MgInCu3Ag [R3m] | PET-OMAD-S (machine-learned potential) (remark: without LO-TO splitting) | ω_max(Γ): 290 cm^-1
1T-SnSe2 | rVV10 (remark: doubtful) | κph ∥ c at room temperature: 1.183 W/mK [measured: thermal conductivity = 0.9 W/(m K) (single crystal, along c, 300 K, laser flash)]